{"formula": "Sc4PtNi2Al", "sg": "R-3m", "case": "-1% biaxial strain in the (0001) plane", "xc": "HSE12s", "cell volume per atom [A^3/atom]": 17.2}
{"formula": "MoPtCo", "sg": "Cmmm", "xc": "DFT-PBEsol", "formation energy [eV per atom]": -0.10}
{"formula": "Li2TeCl6", "sg": "P-31m", "case": "uniaxial strain ε = +4.5% along [1-100]", "xc": "PBEsol+D3(BJ)", "energy difference ΔE with respect to the unstrained lattice [meV/atom]": 4.373, "uniaxial stress (+ tensile, − compressive) [GPa]": 1.728}
{"formula": "As4GeS8", "sg": "F-43m", "case": "at 4.5 GPa", "xc": "DFT-PBEsol", "cell volume per atom [A^3/atom]": 20.2}
{"formula": "ordered Hg0.5Mg0.5Te", "sg": "P63mc", "xc": "DFT-PBEsol", "elastic stiffness constant C33 [GPa]": 58.78, "elastic stiffness constant C44 [GPa]": 10.21, "ν_VRH": 0.356, "longitudinal wave velocity of the polycrystalline aggregate [km s⁻¹]": 3.063, "transverse sound velocity vt of the polycrystalline aggregate [km s⁻¹]": 1.447, "elastic Debye temperature θD [K]": 149.6}
{"formula": "CoCN2", "sg": "P63/mmc", "xc": "hybrid DFT (HSE06)", "elastic stiffness constant C33 [GPa]": 608.9, "elastic stiffness constant C44 [GPa]": 49.01, "ν_VRH": 0.307, "longitudinal wave velocity of the polycrystalline aggregate [km s⁻¹]": 7.759, "transverse sound velocity vt of the polycrystalline aggregate [km s⁻¹]": 4.091, "elastic Debye temperature θD [K]": 658.6}
{"formula": "Mo2NbSnS8", "sg": "Amm2", "case": "-0.8% uniaxial strain along [001]", "xc": "r2SCAN+D3(BJ)", "longest Sn–X distance (X = first-shell neighbor) [Å]": 2.584, "average transverse strain [%]": 0.231}
{"formula": "CrCl2", "sg": "P21", "xc": "HISS", "net magnetic moment μ [μB per atom]": 0.00}
{"formula": "AgBr", "sg": "P63mc", "case": "P = 3 GPa", "observed": "AgBr (Fm-3m) at ambient pressure: volume = 24.07 Å³/atom (diffraction)", "xc": "DFT-PBEsol", "cell volume per atom [A^3/atom]": 26.9}
{"formula": "NaP3O8", "sg": "C2/m", "case": "uniaxial strain ε = -2% along [001]", "xc": "G0W0+BSE", "lowest direct exciton binding energy [eV]": 1.475, "refractive index at 589 nm including excitonic effects": 1.602}
{"formula": "YPdAl5", "sg": "P4/mmm", "case": "uniaxial strain ε = +0.5% along [100]", "xc": "PET-OMAD-S (machine-learned potential)", "cell volume per atom [A^3/atom]": 18.0}
{"formula": "SrScAgSSe2", "sg": "Cmcm", "xc": "SevenNet-0 (machine-learned potential)", "cell volume per atom [A^3/atom]": 23.2}